1. Ba3ScIr2O9 (P-3m1), K substituting for Ba (site 1 of 2), 1 in 6: MS-PBEl density of states within about 0.4 eV of the Fermi energy 0.354 states/eV per atom, spin polarization near the Fermi level -19.92 %, cell spin magnetic moment 6.981 μ_B, maximum local spin moment 1.020 μ_B
2. Fe5HfB2 (No. 71), V_Fe (q = 0) center (10-fold site), supercell of 24 atoms: hybrid DFT (HSE06) density of states within about 0.4 eV of the Fermi energy 0.288 states/eV per atom, spin polarization near the Fermi level 1.94 %, cell spin magnetic moment 33.44 μ_B, maximum local spin moment 2.800 μ_B
3. Cu3Ti3O (No. 227), Fe_Cu center (6-fold site), 1-in-12 replacement: r²SCAN+rVV10 density of states within about 0.4 eV of the Fermi energy 0.753 states/eV per atom, spin polarization near the Fermi level 7.27 %, cell spin magnetic moment 2.751 μ_B, maximum local spin moment 2.906 μ_B
4. Ir4YCa (No. 216): DFT (r2SCAN) density of states within about 0.4 eV of the Fermi energy 0.749 states/eV per atom
5. Mg6CuGa2 (P-62m): vdW-DF2 density of states within about 0.4 eV of the Fermi energy 0.376 states/eV per atom
6. Y2NiGe6 (Pm), Hf substituting for Y (10-fold site), 1 in 8: hybrid DFT (HSE06) density of states within about 0.4 eV of the Fermi energy 0.205 states/eV per atom
7. ZnNiRhHf (No. 119): BLYP density of states within about 0.4 eV of the Fermi energy 0.409 states/eV per atom
8. ZrTi3C2S2 (P3m1), neutral C-on-S antisite (next to 6 Ti), 32-atom cell: revTPSS density of states within about 0.4 eV of the Fermi energy 0.315 states/eV per atom
9. Sc3CAs (Cmcm), La substituting for Sc (14-fold site), 8.33% La: AM05 density of states within about 0.4 eV of the Fermi energy 0.798 states/eV per atom
10. Ca3In4Ge2 (P31m): hybrid DFT (HSE06) density of states within about 0.4 eV of the Fermi energy 0.313 states/eV per atom
11. LaGe5 (No. 71): HISS density of states within about 0.4 eV of the Fermi energy 0.328 states/eV per atom
12. Zr6CN2 (No. 162): DFT (PBEsol) density of states within about 0.4 eV of the Fermi energy 0.830 states/eV per atom
13. Pt7CaBa2B2 (No. 12): hybrid DFT (HSE06) density of states within about 0.4 eV of the Fermi energy 0.176 states/eV per atom
14. TiRhPtAu (I-4m2): r²SCAN+SOC density of states within about 0.4 eV of the Fermi energy 0.565 states/eV per atom
15. Fe2CaSi2 (No. 139), Ge_Si center, 1-in-10 replacement: r²SCAN+rVV10 density of states within about 0.4 eV of the Fermi energy 0.504 states/eV per atom, spin polarization near the Fermi level 13.96 %, cell spin magnetic moment 20.13 μ_B, maximum local spin moment 2.306 μ_B
16. Rh4TiMg3 (No. 166), Rh_Ti (q = 0) center, supercell of 32 atoms: DFT (r2SCAN) density of states within about 0.4 eV of the Fermi energy 0.526 states/eV per atom
17. UPS (No. 129), S_P (q = 0) center, supercell of 24 atoms: DFT (PBEsol) density of states within about 0.4 eV of the Fermi energy 1.589 states/eV per atom, spin polarization near the Fermi level 63.11 %, cell spin magnetic moment 15.88 μ_B, maximum local spin moment 1.712 μ_B
18. Pt18Fe4CrV (No. 139): DFT (PBEsol) (remark: not the ground state) density of states within about 0.4 eV of the Fermi energy 1.114 states/eV per atom, spin polarization near the Fermi level -13.64 %, G_Hill 107.5 GPa, Young's modulus (Voigt–Reuss–Hill average) 283.6 GPa, ω_max(Γ) of the simulation cell 228.7 cm-1, maximum local spin moment 3.338 μ_B
19. Fe3VTa2 (No. 166), neutral vanadium antisite on the Fe site, supercell of 24 atoms: r²SCAN+rVV10 (remark: doubtful) density of states within about 0.4 eV of the Fermi energy 0.805 states/eV per atom, spin polarization near the Fermi level 19.46 %, cell spin magnetic moment 19.89 μ_B, maximum local spin moment 2.307 μ_B
20. SnTi4C2P (No. 187), Ta_Ti center (site 2 of 2), 1-in-16 replacement: HISS density of states within about 0.4 eV of the Fermi energy 0.231 states/eV per atom
21. PdCoAs6 (No. 12), Ge_As center (site 3 of 4), 1-in-24 replacement: DFT (PBEsol) density of states within about 0.4 eV of the Fermi energy 0.345 states/eV per atom
22. AlB2 (No. 191), Rh_Al center, 1-in-18 replacement: DFT (r2SCAN) density of states within about 0.4 eV of the Fermi energy 0.133 states/eV per atom
23. beta-Nb2C: DFT (LDA) density of states within about 0.4 eV of the Fermi energy 0.500 states/eV per atom
24. Cd5Rh2 (No. 55), Ar_i (q = 0) center, supercell of 28 atoms: DFT (r2SCAN) density of states within about 0.4 eV of the Fermi energy 0.347 states/eV per atom
25. Hf3PtCu2Zn3 (P31m): hybrid DFT (HSE06) density of states within about 0.4 eV of the Fermi energy 0.553 states/eV per atom
26. InCu (No. 194), Sn_In center, 1-in-12 replacement: N12 (remark: doubtful) density of states within about 0.4 eV of the Fermi energy 0.383 states/eV per atom
27. AuPdZr4 (No. 123), V_Pd (q = 0) center, supercell of 24 atoms: DFT (PBEsol) density of states within about 0.4 eV of the Fermi energy 0.727 states/eV per atom
28. Al3RhMg3Si2 (No. 157), B_i (q = 0) center, supercell of 54 atoms: DFT (r2SCAN) density of states within about 0.4 eV of the Fermi energy 0.289 states/eV per atom
29. Heusler AlCo2Ti: OFR2 density of states within about 0.4 eV of the Fermi energy 0.398 states/eV per atom, spin polarization near the Fermi level 84.03 %, maximum local spin moment 0.646 μ_B [expt.: ordered moment = 0.35 μB (for Co)]
30. TaZrHf2S8 (No. 10): DFT (LDA) density of states within about 0.4 eV of the Fermi energy 0.296 states/eV per atom
31. RhZrMg (No. 62), Ir_Rh center, 1-in-8 replacement: DFT (PBEsol) density of states within about 0.4 eV of the Fermi energy 0.601 states/eV per atom
32. Ga4Co2RuY (No. 166), Zn_Ga center (13-fold site), 1-in-16 replacement: r²SCAN+SOC density of states within about 0.4 eV of the Fermi energy 0.568 states/eV per atom